DFT results

At the PET-OMat-S (machine-learned potential) level, MgMoN2 (P63/mmc) (at 12 GPa) shows a cell volume per atom of 9.4 Å³ per atom. When MgMoN2 (P63/mmc) at ambient pressure is measured, the volume is 9.68 Å³/atom (298 K, diffraction). At the MS2 level, B2 BePd (Pm-3m) shows a cell volume per atom of 11.0 Å³ per atom. Experimentally, BePd (Pm-3m) has a volume of 11.13 Å³/atom (diffraction). According to PBE+D3, zinc blende aluminum monophosphide (+2.4% biaxial strain in the (001) plane) has a cell volume per atom of 21.1 Å³ per atom. At the PET-OMAD-S (machine-learned potential) level, Na (Im-3m) (at 6 GPa) shows a cell volume per atom of 24.7 Å³ per atom. When Na (Im-3m) at ambient pressure is measured, the volume is 37.71 Å³/atom (5 K, diffraction). At the GGA-PBEsol level, cubic Ba4Cl5F3 (P-43m, no. 215) shows a cell volume per atom of 27.5 Å³ per atom. According to MACE-MPA-0 (machine-learned potential), orthorhombic ordered Zr0.25Ti0.75N (Cmmm, no. 65) has a cell volume per atom of 10.3 Å³ per atom. At the PET-OMat-S (machine-learned potential) level, WC-type niobium(III) nitride (P-6m2, no. 187) (at 4.5 GPa) shows a cell volume per atom of 11.0 Å³ per atom. In experiments on NbN (P-6m2) at ambient pressure, the volume is 10.44 Å³/atom (diffraction). At the GGA-PBEsol level, cubic RhAl3 (Pm-3m, no. 221) shows a cell volume per atom of 14.2 Å³ per atom. At the LDA level, AuInO2 (P63/mmc) shows a cell volume per atom of 14.1 Å³ per atom. At the MACE-MPA-0 (machine-learned potential) level, trigonal Pt2Al3 (P-3m1, no. 164) shows a cell volume per atom of 16.2 Å³ per atom. According to GGA-PBEsol, vacancy-ordered double perovskite cesium hexaiodotellurate(IV) (at 1 GPa) has a cell volume per atom of 40.7 Å³ per atom. At the r2SCAN+rVV10 level, Nowotny–Juza lithium zinc arsenide (at 4 GPa) shows a cell volume per atom of 16.0 Å³ per atom. At the LDA level, trigonal TiRhAl2 (P3m1, no. 156) shows a cell volume per atom of 14.8 Å³ per atom. According to r²SCAN, tetragonal NiAgIr2 (P4/mmm, no. 123) has a cell volume per atom of 14.0 Å³ per atom. At the SevenNet-0 (machine-learned potential) level, trigonal TaWMoP3 (P3m1, no. 156) shows a cell volume per atom of 15.0 Å³ per atom. At the GFN1-xTB (tight binding) level, InAl2As3 (Imm2) shows a cell volume per atom of 22.8 Å³ per atom. According to LDA, rhombohedral calcium carbodiimide (R-3m, no. 166) has a cell volume per atom of 13.8 Å³ per atom. In the lab, CaCN2 (R-3m) shows a volume of 14.54 Å³/atom (diffraction). According to GGA-PBEsol, La3ScN (Pm-3m) has a cell volume per atom of 26.4 Å³ per atom. According to GGA-PBEsol, Ta (Im-3m) (+0.5% biaxial strain in the (001) plane) has a cell volume per atom of 17.7 Å³ per atom. Measurements on unstrained Ta (Im-3m) find a volume of 18.01 Å³/atom (diffraction). At the PET-OMAD-S (machine-learned potential) level, wurtzite indium monoantimonide shows a cell volume per atom of 34.6 Å³ per atom. In the lab, InSb (F-43m) shows a volume of 33.98 Å³/atom (diffraction). According to PET-OMAD-S+D3(BJ) (machine-learned potential), B2AsSb (P-4m2) (-2.25% biaxial strain in the (001) plane) has a cell volume per atom of 14.8 Å³ per atom. At the PET-MAD-S 1.6 (machine-learned potential) level, θ-tantalum(III) nitride (at 12 GPa) shows a cell volume per atom of 10.3 Å³ per atom. In the lab, TaN (P-6m2) at ambient pressure shows a volume of 10.78 Å³/atom (diffraction). According to GGA-PBEsol, dolomite (CaMgC2O6) (at 9 GPa) has a cell volume per atom of 9.8 Å³ per atom. Experiment gives CaMgC2O6 (R-3) at ambient pressure a volume of 10.67 Å³/atom (diffraction). According to PBEsol+D3(BJ), B1 barium monosulfide (at 1.5 GPa) has a cell volume per atom of 30.1 Å³ per atom. When BaS (Fm-3m) at ambient pressure is measured, the volume is 32.58 Å³/atom (diffraction). At the GGA-PBEsol level, α-titanium shows a cell volume per atom of 16.6 Å³ per atom. In experiments on it, the volume is 17.64 Å³/atom (diffraction). According to r²SCAN, LaPd2Ge2 (I4/mmm) has a cell volume per atom of 19.5 Å³ per atom. According to GGA-PBEsol, β1-NiZn (P4/mmm) has a cell volume per atom of 11.5 Å³ per atom. Measurements on NiZn (P4/mmm) find a volume of 12.19 Å³/atom (diffraction). At the PET-OMAD-S (machine-learned potential) level, cubic ordered Zn0.25Hg0.75Te (P-43m, no. 215) shows a cell volume per atom of 32.9 Å³ per atom. According to r²SCAN, L12 InPt3 (Pm-3m) has a cell volume per atom of 16.2 Å³ per atom. When it is measured, the volume is 15.86 Å³/atom (diffraction). According to GGA-PBE, B3 beryllium telluride has a cell volume per atom of 22.7 Å³ per atom. At the GGA-PBE level, rutile SnO2 (P42/mnm) (-3% biaxial strain in the (001) plane) shows a cell volume per atom of 12.1 Å³ per atom. As measured, unstrained SnO2 (P42/mnm) has a volume of 11.91 Å³/atom (diffraction). According to PET-OMAD-S (machine-learned potential), tetragonal CoNiSi4 (P4/mmm, no. 123) has a cell volume per atom of 12.7 Å³ per atom.